Computed values

According to PBE, orthorhombic BaSnTi2O6 (Pmm2) has an atomic volume of 15.2 Å^3/atom.
According to PBEsol, cubic SrSnO3 has an atomic volume of 13.4 Å^3/atom. Experiment gives SrSnO3 (Pnma) a volume of 13.13 Å³/atom (diffraction).